[rev-vdW-DF2] ordered BaHf0.25Zr0.75S3 (space group No. 2): computed band gap = 1.0 eV
[DFT-r2SCAN] ordered W0.5Mo0.5PAs (space group No. 8): lattice constant a = 11.47 Å, lattice constant b = 3.230 Å, lattice constant c = 5.163 Å, β of the conventional cell = 90.60 °
[DFT-PBEsol] ordered Zn0.5Cd0.5SnO3 (space group No. 146): electron effective mass = 0.18 m_e
[DFT (LDA)] PbHgSe2 (space group R3m): computed smallest direct gap = 0.726 eV
[DFT-PBEsol] M'-TaYO4 (space group No. 13), neutral missing tantalum atom, supercell of 24 atoms: net spin moment of the cell = 5 μB, largest spin moment on one atom = 0.792 μB
[DFT-PBEsol] B2 PdMn, (110)-oriented surface, 8.7 Å thick (remark: not the ground state): work function = 4.6 eV
[PBE+D3] Cu5Ag3O4 (space group No. 10), neutral missing silver atom (site 2 of 3), supercell of 24 atoms (remark: doubtful): net spin moment of the cell = 0.301 μB, largest spin moment on one atom = 0.022 μB
[r²SCAN+rVV10] CoAs (space group Pnma): magnetic moment = 0.2 μB/atom
[DFT-r2SCAN] Nb3TiC2N2 (space group No. 156), niobium-site hafnium (site 5 of 6), doped with 16.7% hafnium: density of states within about 0.4 eV of the Fermi level = 0.496 states/eV per atom
[DFT-PBE] AuMg3 (space group No. 194), magnesium-site copper (11-fold site), -0.8% biaxial strain in the (0001) plane, 1/24 doping: lattice constant a = 4.669 Å, lattice constant c = 8.539 Å, mean distance from the doped site to its 11 nearest neighbours = 2.852 Å, change in volume per atom = -0.425 %
[PET-OMat-S (machine-learned potential)] cubic HgTe (space group No. 216): formation energy = -0.2 eV/atom [experiment: formation enthalpy = -7.6 kcal/mol (298 K)]
[DFT-PBEsol] 1T-TiLiS2, (10-10)-oriented surface, 11.7 Å thick: work function = 4.6 eV
[PBEsol+D3(BJ)] KCuS2 (space group Cmcm): electron effective mass = 0.63 m_e
[DFT-PBEsol] ZrCo2Si2 (space group No. 139), (100)-oriented surface, 5.6 Å thick: density of states within about 0.2 eV of the Fermi level = 1.072 states/eV per atom
[DFT-PBEsol] Ga2InN3 (space group No. 119), gallium-site germanium, +2% biaxial strain in the (001) plane (indexed on the ordered cell), 1 in 10: substitution energy = 1.2 eV
[DFT-PBE] ordered Na0.5Li0.5AlO2 (space group No. 12), (010)-oriented surface, 4.3 Å thick: ionization potential = 5.0 eV
[DFT-PBEsol] SnGe5 (space group Imm2), (010) surface, 12.4 Å film, hydrogen-capped: surface energy relative to the bulk and H2 molecules = 0.385 J/m²
[DFT-PBE] reidite-type HfSiO4, (001)-oriented surface, 10.5 Å thick: ionization potential = 7.4 eV
[rev-vdW-DF2] YRu3B2 (space group P6/mmm), C substituting for B, 25% C: density of states within about 0.4 eV of the Fermi level = 0.615 states/eV per atom
[SCAN] rock-salt SrS, (110)-oriented surface, 12.7 Å thick: electron affinity = 1.7 eV
[WC] MoNb, thin film exposing the (100) face, approximately 8 Å thick, with W on the outermost Mo sites: work function = 3.4 eV
[LAK] Ge2Sb2Te5 (space group No. 2), (100)-oriented surface, 10.2 Å thick (remark: doubtful: it includes the strain energy of another functional's geometry): surface energy = 0.0 J/m2
[PBE+D3(BJ)] Mg3SSeTe (space group Imm2), (100) surface, 8.5 Å film: ionization potential = 5.5 eV
[HSE06@PBE] wurtzite ZnTe, (10-10)-oriented surface, 11.1 Å thick: computed band gap = 2.6 eV [experiment: ZnTe (P63mc): band gap = 2.3 eV (nanostructure, micro-photoluminescence of single nanowires at room temperature)]
[DFT-PBEsol] CoMnAs (space group No. 129): magnetic moment = 1.0 μB/atom
[DFT-HSE06] ordered Zr0.5Hf0.5O2 (space group No. 119), (100)-oriented surface, 6.0 Å thick: computed band gap = 5.2 eV
[DFT-PBE] Co3Ag (space group I4/mmm), (100) surface, 3.7 Å film: density of states within about 0.2 eV of the Fermi level = 1.117 states/eV per atom, spin polarisation near the Fermi level = -65.17 %, largest spin moment on one atom = 1.819 μB
[PET-OMAD-S (machine-learned potential)] InTaS2Se2 (space group P21/c), (001) surface, 9.5 Å film: surface energy = 0.2 J/m2
[SevenNet-l3i5+D3(BJ) (machine-learned potential)] Sc2O3 (space group No. 160), (11-20)-oriented surface, 10.2 Å thick: surface energy = 1.0 J/m2
[PET-OMAD-S (machine-learned potential)] WSSe (space group No. 6) (remark: doubtful: it includes the strain energy of another functional's geometry): formation energy = -0.7 eV/atom
[DFT-PBE] CuAlTe2 (space group P3m1) (remark: doubtful): bulk modulus = 44 GPa
[DFT-PBEsol] VHfO4 (space group No. 14): density of states within about 0.4 eV of the Fermi level = 0.419 states/eV per atom, spin polarisation near the Fermi level = 95.49 %, largest spin moment on one atom = 0.783 μB